First-principles data

compound & space group & system & theory & result & expt. \\
\hline
Al$_{2}$CuCo & P4/mmm & - & PET-OMat-S (machine-learned potential) & elastic constant C44 111.3 GPa; Poisson's ratio (Hill average) 0.296; longitudinal speed of sound in a polycrystal 6.230 km/s; transverse speed of sound in a polycrystal 3.356 km/s; elastic Debye temperature 481.3 K & - \\
GaIn$_{3}$As$_{3}$P & P4/mmm & - & HSE06 & density of states within about 0.2 eV of the Fermi level 0.420 states/eV per atom & - \\
SnCdPb$_{2}$Se$_{4}$ & R3m & - & PET-MAD-S 1.6 (machine-learned potential) & shear modulus (Hill average) 19.21 GPa; Young's modulus (Hill average) 51.30 GPa; elastic constant C11 73.01 GPa; elastic constant C12 41.94 GPa; elastic constant C13 40.08 GPa; elastic constant C33 75.69 GPa & - \\
rock-salt indium monoarsenide & Fm$\bar{3}$m & at 1 GPa & GFN1-xTB (tight binding) & elastic constant C11 310.8 GPa; elastic constant C12 -8.21 GPa; elastic constant C44 -7.70 GPa & - \\
Ti$_{2}$WZr$_{2}$C$_{5}$ & R$\bar{3}$m & R-3m order with 25% unlike pairs & HSE06 & calculated band gap 0.00 eV & - \\
Mo$_{3}$TaS$_{5}$Te$_{3}$ & P3m1 & - & rev-vdW-DF2 & energy of formation -0.74 eV per atom & - \\
VTiHfSe$_{6}$ & Cm & -3% uniaxial strain along [010] & r²SCAN+D3(BJ) & net moment 0.15 μB per atom & - \\
Sn$_{2}$Nb & Fddd & - & r2SCAN & volume 22.5 Å³ per atom & volume 22.12 Å³/atom (diffraction) \\